First-principles data

Crystal  Space group  System  Method  Remark  Computed energy band gap [eV]  expt.
Y4Au3Li  P4/mmm  -1.2% biaxial strain in the (001) plane  vdW-DF-C09  -  0.00  -
YHBrI  P6$_{3}$mc  -  evGW@r2SCAN  -  5.53  -
wurtzite GaP  P63mc  +1% biaxial strain in the (11-20) plane  r2SCAN+D3(BJ)-ATM  -  1.65  GaP (P63mc): band gap = 2.19 eV (nanostructure, film, 10 K, photoluminescence excitation)
NaLiAu2F8  C2/m  +1.2% biaxial strain in the (001) plane  evGW@r2SCAN  -  8.06  -
Mn$_{2}$NiSn  F-43m  -  PBEsol+DMFT  not the ground state  0.00  -
Ba$_{3}$MgAg$_{2}$  P4/mmm  -  HSE06  -  0.00  -
AlTlP$_{2}$  I-42d  -  r²SCAN  -  1.34  -
ScIrCoO$_{6}$  P312  using the LaIrCoO$_{6}$ cell parameters  HSE06  doubtful  1.35  -
Zr$_{3}$TiSe$_{8}$  R-3m  -  r²SCAN  -  0.23  -
Cs4ZnP2  R-3m  -  LDA  -  0.85  -
Hf$_{2}$TiSe$_{3}$S$_{3}$  P1  at 3 GPa  SCAN  -  0.20  -
Mg$_{4}$CdZnSe$_{6}$  P2/m  -  HSE06  -  1.53  -
V$_{5}$Ge  Cmmm  at 15 GPa  PBEsol  -  0.00  -
BaSrAlGe  Amm2  -  HSE06  -  0.00  -
zinc-blende SiGe  F-43m  +2.25% uniaxial strain along [110], other dimensions held  MS2  -  0.82  Si0.5Ge0.5 (alloy, amorphous): optical gap = 1.43 eV (film, hydrogenated a-Si,Ge:H, about 50 at.% Ge, magnetron sputtered, Tauc plot)
MnVCo$_{6}$Ga$_{4}$  C2/m  -  BLYP  -  0.00  -
MgGa$_{2}$SiP$_{4}$  I-42m  -  HSE06  -  2.22  -
Cu$_{3}$PtNi$_{2}$  P3m1  -  LAK  -  0.00  -
Pt$_{6}$Zn$_{2}$N  P4/mmm  -  HSE06  -  0.00  -
Ti$_{3}$MoNi$_{2}$  P4/mmm  -  HSEsol  -  0.00  -
SrMgS$_{2}$O$_{8}$  R-3  biaxially strained by +1.5% in the (0001) plane  HSE06  -  7.97  -
CuSn$_{3}$O$_{4}$  Amm2  using the CdSn$_{3}$O$_{4}$ cell parameters  HSE06  -  0.00  -
zirconium triselenide  P2$_{1}$/m  -  HSE06+D3(BJ)  -  0.66  optical gap = 1.25 eV (ZrSe3 type)
BaCaW$_{2}$O$_{8}$  I-4  -  r²SCAN  -  4.66  -
CaAg$_{2}$Se$_{2}$  P-3m1  using the CaAg$_{2}$Te$_{2}$ cell parameters  r2SCAN50  -  3.61  -
thortveitite (scandium disilicate)  C2/m  -  DD-r2SCANH  -  8.13  -
zinc-blende strontium oxide  F-43m  -  HSE06  -  3.87  SrO (Fm-3m): band gap = 5.8 eV
wurtzite beryllium telluride  -  at 1 GPa  LDA  -  2.18  BeTe (zinc blende, F-43m) at ambient pressure: band gap = 2.8 eV (300 K, indirect, optical reflection)
BaSrZnAsSb  Pm  -  GW (G₀W₀@r2SCAN)  -  1.01  -
platinum dioxide  R-3m  -  DD-RSH-CAM  -  3.89  PtO2 (P-3m1): band gap = 1.3 eV (film, optical)
CaZrIr  P4/nmm  -  LDA  -  0.00  -
Y$_{3}$Sc$_{5}$O$_{4}$  C2  -  HSEsol  -  0.00  -